First-principles data

Crystal  Space group  Case  experiment  Functional  Calculated energy gap [eV]
Pb1 Se1  P6₃/mmc  -  Pb1 Se1 (halite, Fm-3m): band gap = 0.27 eV  GW (G0W0 from LDA)  1.41
C1 N1 Zr2  Fmmm  -  -  GGA-PBE  0.00
Al1 Ga2 N6 Sc3  Cm  -  -  HSEsol  3.29
C1 Si3 Y5  P6₃/mcm  uniaxial strain ∥ [11̄00]: +2.4%  -  r²SCAN  0.00
In2 O7 Si2  C2/m  uniaxial strain ∥ [100]: -2.4%  -  HSE06@PBE  4.71
Al1 In2 N4 Sc1  Fmmm  -  -  PBE0  2.68
As1 Ga1 In1 N1  R3m  -3% biaxial strain in (0001), no Poisson relaxation  -  GGA-PBE  0.00
InGaS2  P-6m2  -  -  HSE06@PBE  1.76
S3 Se1 Zn4  P3m1  +3.6% shear deformation between [0001] and [11̄00]  -  HSE06@PBE  2.46
1T-TiSe2  P-3m1  -  band gap = 0.07 eV (1T, normal state (1x1x1), 300 K, earlier equilibrium experiments)  HSEsol  0.00
Sn2Si3Ge5  I-4m2  +2.4% biaxial strain in the (001) plane, other dimensions held  -  HSE  0.61
Ga1 N4 Sc3  P6̄m2  -  -  mBJ  2.36